First-principles data

formula; symmetry; system; functional; result; measured
tetragonal ThRu2Si2; I4/mmm, #139; (001) facet; r²SCAN; work function 2.4 eV; -
CeCu2Zn3; P6/mmm; (10-11) surface; r²SCAN; work function 4.0 eV; -
monoclinic Hf3ZrN2; C2/m, #12; -; r²SCAN; resistivity at 300 K 61 μΩ cm; -
tetragonal Zr5Si2Bi; I4/mcm, #140; (001) facet; r²SCAN; work function 4.0 eV; -
CdSb2O6; P-31m; -; HSE06, of the electrons alone, at long wavelengths; "birefringence 0.148; refractive index 1.897"; -
rhombohedral Sb4Te2S; R-3m, #166; -; r²SCAN+D4; "density 5.97 g/cm³; energy above competing phases 15 meV/atom; states at Fermi level 0.01 per eV per atom"; -
cubic MgPd6Tl; Fm-3m, #225; -; r²SCAN, from the optical spectrum; plasma energy of the free electrons 4.71 eV; -
Nb2Se; C2/m; -; r²SCAN; volume 19 Å³ per atom; volume = 18.51 Å³/atom (diffraction)
tetragonal NbMn2Ni9; P4/mmm, #123; -; r²SCAN; volume 12 Å³ per atom; -
rhombohedral Mg2GaSbO6; R3, #146; temperature: 300, grain: 20; r²SCAN; "lattice thermal conductivity in its best direction at 300 K by the Boltzmann equation in r2SCAN 11.29 W/(m K); mean lattice thermal conductivity with one isotope of each element at 300 K by the Boltzmann equation in r2SCAN 11.06 W/(m K); share of the heat-carrying phonons' scattering that is by four-phonon collisions at 300 K by the Boltzmann equation in r2SCAN 3.5 %; free path beyond which half of the heat is carried at 300 K by the Boltzmann equation in r2SCAN 65.5 nm; lattice thermal conductivity along a at 300 K by the Boltzmann equation in r2SCAN 11.29 W/(m K); lattice thermal conductivity along b at 300 K by the Boltzmann equation in r2SCAN 11.29 W/(m K)"; -
spinel CdAl2S4; -; -; r²SCAN; lattice thermal conductivity in its best direction at 300 K by the Boltzmann equation in r2SCAN 7.29 W/(m K); -
POBr3; Pnma; (021) surface; r²SCAN+rVV10; surface energy 0.1 J/m²; -
ilmenite-type LiNbO3; -; -; HSE06; calculated band gap 5.5 eV; LiNbO3 (R3c): optical gap = 3.81 eV (powder, direct allowed Tauc fit, UV-Visible Tauc plot)
NbAl3; Pm-3m; -; r²SCAN+rVV10; calculated band gap 0.0 eV; NbAl3 (phase not stated): band gap = 0 eV (metallic, no gap)
orthorhombic ZrNiSi; Pnma, #62; -; r²SCAN; "density 6.63 g/cm³; energy above competing phases -36 meV/atom; cohesive energy 5.94 eV/atom; states at Fermi level 0.16 per eV per atom"; -
cubic LiCa4In3; Im-3m, #229; -; r²SCAN; net magnetic moment 0.0 μB per atom; -
CaCu5Ga7; Imm2; -; r²SCAN; net magnetic moment 0.0 μB per atom; -
triclinic Mg8V5O16; P-1, #2; gap: own, wavelength: 589, thickness: 50; r²SCAN+U with independent particles and r²SCAN+U's gap, at long wavelengths; "long-wave refractive index by independent particles 2.13; long-wave birefringence by independent particles 0.283"; -
columbite MgNb2O6; -; compare: mixture; PBEsol against the same mixture relaxed again; energy in PBEsol above the mixture of its competing phases -51 meV per atom; -
ε-Au3In; -; -; PBEsol; net magnetic moment 0.0 μB per atom; -
monoclinic Mg2GeSiN4; Pc, #7; (001) facet; r²SCAN; surface energy 2.0 J/m²; -
tetragonal Hf3Rh; I-42m, #121; -; PBEsol; volume 19 Å³ per atom; -
orthorhombic CaNiGa2; Cmcm, #63; -; r²SCAN; formation energy -0.5 eV per atom; -
tetragonal Be4Te3Se; I-42m, #121; temperature: 900, bands: hse06, carriers: electrons, doping: 19; r²SCAN's bands fitted to HSE06's (with spin-orbit coupling); band gap of the bands used, in HSE06 with spin-orbit coupling 2.46 eV; -
orthorhombic Zr6O2N; Pnnm, #58; -; r²SCAN; "density 6.84 g/cm³; energy above competing phases 20 meV/atom; cohesive energy 6.72 eV/atom; states at Fermi level 0.50 per eV per atom"; -
hexagonal YRh3; P6_3/mmc, #194; -; r²SCAN; net magnetic moment 0.0 μB per atom; -
scheelite-type BaWO4; I41/a; -; r²SCANh; "electronic permittivity 3.17; lowest optical vibration at Γ 63 cm⁻¹; highest vibration at Γ, with the longitudinal shift 955 cm⁻¹"; -
rhombohedral MgInGaO4; R3m, #160; -; r²SCAN; lattice thermal conductivity in its best direction at 300 K by the Boltzmann equation in r2SCAN 22.94 W/(m K); -
orthorhombic Sc4C5; Pbam, #55; -; r²SCAN; formation energy -0.5 eV per atom; -
orthorhombic ScGaN2; Pna2_1, #33; -; AMSET (on r²SCAN's bands); "mobility of electrons in the photodiode 40.9 cm²/(V s); mobility of holes in the photodiode 2.8 cm²/(V s)"; -
orthorhombic La2ZnO4; Cmce, #64; -; r²SCAN; bulk modulus 135 GPa; -
monoclinic GaSbO3; P2_1/c, #14; -; HSE06; "calculated least direct gap 3.24 eV; calculated band gap with spin-orbit coupling 3.20 eV; density 5.96 g/cm³; energy above competing phases 55 meV/atom"; -